DFT results

At the PBEsol level, a neutral P interstitial in Ga7P4As3 (space group R3) (42-atom cell, from the pure elements) shows a defect formation energy of 3.3 eV.
According to r2SCAN, C substituting for As (site 1 of 3) in In4PAs3 (space group R3m) (1 in 12) has a ΔE_sub of 3.4 eV.
At the PBE level, the (110) surface of IrPd (space group P4/mmm) (7.8 Å film) shows a WF of 5.2 eV.
According to PBEsol, SnGe2Te2Se (space group P1) has a mean interatomic distance between selenium and its 6 nearest neighbouring atoms of 2.946 Å.
At the PBE level, the (010) facet of CaZrCo4Si4 (space group C2/m) (film 5.7 angstroms in thickness) (remark: doubtful: it includes the strain energy of another functional's geometry) shows a surface formation energy of 2.1 J m-2.
At the vdW-DF-C09 level, the (001) facet of NbS2 (space group P42/mnm) (film 6.6 angstroms in thickness) shows a WF of 5.0 eV.
In experiments on Sb2Se3 (orthorhombic, Pbnm setting, Pnma), the ionisation energy is 5.13 eV ((100) face, XPS valence band edge and secondary electron cut-off). At the PBE+D3(BJ) level, a sheet of Sb2Se3 (space group Pnma) (1 layer) shows an ionisation energy of 5.2 eV.
At the PBE level, Ga_Mg (site 2 of 2) in Mg5ZnO6 (space group P31m) (dopant: Ga, 6.67%) shows a length of lattice vector a of 5.730 Å, a unit-cell edge length c of 5.202 Å, a doped-site bond distance d_avg, averaged over the 4 nearest neighbours of 1.922 Å and a per-atom volume change ΔV/V_0 of 1.069 %.
At the MACE-MPA-0+D3(BJ) (machine-learned potential) level, v_Cd^{0} (next to 4 S) in HgCd3S3Se (space group P3m1) (32-atom cell, μ_i = μ_i(pure element)) shows a defect formation energy of 2.8 eV.
At the PBEsol level, MgBiSbO6 (space group P42nm) shows a v_t (polycrystal) of 3.301 km/s and an elastic Debye temperature θ_D of 477.9 K.
In experiments on Ag (Fm-3m), the volume is 16.87 Å³/atom (diffraction). At the PBE level, fcc Ag shows a volume of 18 Å³ per atom.
At the PBE level, ScCu3In2O6 (space group C2/m) (remark: doubtful: it includes the strain energy of another functional's geometry) shows a ΔH_f of -1.5 eV atom⁻¹.
According to PBE, v_Ge^{0} (site 5 of 5) in SnSi4Ge5 (space group Cm) (30 atoms/cell) has an avg. 1NN radial relaxation around the defect (+ outward, − inward) of -0.489 Å and a largest host-atom relaxation distance of 1.985 Å.
According to PBEsol, RuCo2NiSi8 (space group Cm) has a mean interatomic distance between cobalt and its 8 nearest neighbouring atoms of 2.305 Å.
At the r2SCAN level, SnPb2SiGe4 (space group I-4) shows a ρ_calc of 6.311 g/cm^3, an average nearest-neighbor distance of 2.531 Å, a length of lattice vector a of 6.085 Å, a unit-cell edge length c of 12.10 Å, a mean interatomic distance between silicon and its 4 nearest neighbouring atoms of 2.426 Å and a mean interatomic distance between lead and its 4 nearest neighbouring atoms of 2.735 Å.
According to WC, the (11-20) facet of InGaSbBi (space group R3m) (film 9.1 angstroms in thickness) has an electron affinity (EA) of 3.9 eV.
According to r2SCAN, Li substituting for Au in PtAu (space group P-6m2) (1 in 18) has a ΔE_sub of -1.9 eV.
At the PBEsol level, the (010) facet of monoclinic NaOH (space group P21/m) (film 10.1 angstroms in thickness) shows a calculated energy gap of 2.7 eV.
At the LDA level, the (010) surface of SnGeO4 (space group Cmmm) (16.4 Å film) (remark: doubtful: it includes the strain energy of another functional's geometry) shows a surface formation energy of 1.4 J m-2.
According to PBEsol, Cu3In2AlO6 (space group C2/m) has a frequency of the lowest Γ-point optical mode (negative values denote imaginary frequencies) of 79.75 cm-1.
At the PET-MAD-S 1.6 (machine-learned potential) level, In6P4SbAs (space group C2) shows a ΔH_f of -0.3 eV atom⁻¹.
At the PBEsol level, the (001) facet of Ti2Pd3 (space group Cmcm) (film 9.3 angstroms in thickness) shows a calculated energy gap of 0.0 eV.
At the PBE+D3(BJ) level, v_F^{0} in rock-salt LiF (32 atoms/cell) shows a net μ_spin per cell of 1 Bohr magnetons and a maximum local spin moment of 0.137 Bohr magnetons.
At the PBE level, v_Ni^{0} in PdNiSi4 (space group R-3m) (24-atom cell, μ_i = μ_i(pure element)) (remark: doubtful: it includes the strain energy of another functional's geometry) shows a defect formation energy of 2.0 eV.